With MACE-MPA-0 (machine-learned potential), we obtain for tetragonal Ag₃Ni₃Sb₂ [P4mm] a volume of 16.5 Å^3/atom.

With PBEsol, we obtain for trigonal CdZn₂Mg₃S₃Se₃ [P31m] a volume of 23.4 Å^3/atom.

Calculations on trigonal AlMoTiC [P3̄m1] (pressure: 6 GPa) with revPBE yield a volume of 13.3 Å^3/atom.

Calculations on alpha-quartz SiO2 [P3221] with PBE yield a volume of 13.3 Å^3/atom. When SiO2 (P3221) is measured, the volume is 12.57 Å³/atom (diffraction).

Calculations on monoclinic ordered Sn₀.₂₅Ge₀.₇₅O₂ [C2] with PBE yield a volume of 16.3 Å^3/atom.

Calculations on rhombohedral ZnCdNI [R3m] with PBE yield a volume of 19.8 Å^3/atom.

Calculations on tetragonal MoZrSiGe [P4/mmm] with PET-OMAD-S (machine-learned potential) yield a volume of 16.0 Å^3/atom.

Calculations on FeGe2 [Fmmm] (+1% biaxial strain in the (001) plane) with CHGNet 0.3.0 (machine-learned potential) yield a volume of 14.5 Å^3/atom.

With PW91, we obtain for orthorhombic Ti₂ZrSnO₈ [Pmm2] (pressure: 9 GPa) a volume of 10.4 Å^3/atom.

With MACE-MPA-0 (machine-learned potential), we obtain for rhombohedral ordered Cd₀.₅Zn₀.₅O [R3m] a volume of 14.6 Å^3/atom.

With PET-OMat-S (machine-learned potential), we obtain for rhombohedral RbCrO₂ [R3̄m] (pressure: 10 GPa) a volume of 14.0 Å^3/atom.

With PET-OMat-S (machine-learned potential), we obtain for orthorhombic Ag₆Cl₅I [Cmmm] a volume of 23.3 Å^3/atom.

With SevenNet-l3i5 (machine-learned potential), we obtain for orthorhombic Nb₂S₅ [Cmmm] (remark: doubtful: it relaxed to a cell whose proportions differ from the given one's by over 8%) a volume of 25.6 Å^3/atom.

With PET-MAD-S 1.6 (machine-learned potential), we obtain for AuAg2CuIn [R3m] (at 6 GPa) a volume of 16.5 Å^3/atom.

With PBE, we obtain for WC-type chromium monocarbide (-1% (0001) biaxial strain) a volume of 8.2 Å^3/atom.

Calculations on monoclinic ordered Ge₀.₃₁₂₅Si₀.₆₈₇₅ [Pm] with Tersoff (force field) yield a volume of 20.8 Å^3/atom.